Computed values

Within DFT-LDA, Fe2Si in P-3m1, no. 164 (FM state) is found to have a cell volume per atom of 10.1 Å³/atom.
Within BEEF-vdW, TlLuTe2 in P63/mmc, no. 194 is found to have a cell volume per atom of 35.4 Å³/atom.
Within r2SCAN+D3(BJ), C6H2Cl2O4 in P21/c, no. 14 (under an applied pressure of 6 GPa) is found to have a cell volume per atom of 10.0 Å³/atom. As measured, C6H2Cl2O4 (P21/c) at ambient pressure has a volume of 12.31 Å³/atom (100 K, diffraction).
Within r2SCAN+rVV10, HfTi2SSe5 in P3m1, no. 156 is found to have a cell volume per atom of 22.7 Å³/atom.
orthorhombic TaNi3 ([100] axis strained uniaxially by -1%) was studied in DFT (PBEsol), where its cell volume per atom equals 11.8 Å³/atom. Experimentally, unstrained TaNi3 (Pmmn) has a volume of 12.22 Å³/atom (diffraction).
Ag2SnGeSi2P6 in P1, no. 1 (ordered, space group P1, 57% unlike pairs) was studied in DFT (PBEsol), where its cell volume per atom equals 20.7 Å³/atom.
MgHgSe2 in I-42d was studied in HSE06 hybrid DFT, where its cell volume per atom equals 27.8 Å³/atom.
TaNb2Ni2Al7 in Cm, no. 8 (under biaxial strain of +2% in the (100) plane) was studied in r2SCAN meta-GGA, where its cell volume per atom equals 15.4 Å³/atom.